r2SCAN+rVV10 gives tetragonal MnTlAs [P4/nmm] a volume of 23.6 Å³/atom.
r²SCAN predicts that PmCl2F [C2/c] has a volume of 22.2 Å³/atom.
r²SCAN gives rhombohedral CuNiCl₃ [R-3c] a volume of 18.4 Å³/atom.
r2SCAN+rVV10 gives trigonal Cs₁₀Fe₂O₃Te₅ [P-3m1] a volume of 43.9 Å³/atom.
r2SCAN+rVV10 predicts that tetragonal CsMg₂AuBi₂ [I4/mmm] has a volume of 35.3 Å³/atom.
r²SCAN gives cubic EuTaN₂ [Fd-3m] a volume of 12.7 Å³/atom.
HSEsol predicts that cubic TlF (thallium(I) fluoride) [Fm-3m] has a volume of 21.2 Å³/atom. Experiment gives TlF (Pma2) a volume of 20.52 Å³/atom (diffraction).
r2SCAN+rVV10 gives trigonal Li₂C₆Te [P-3m1] a volume of 13.7 Å³/atom.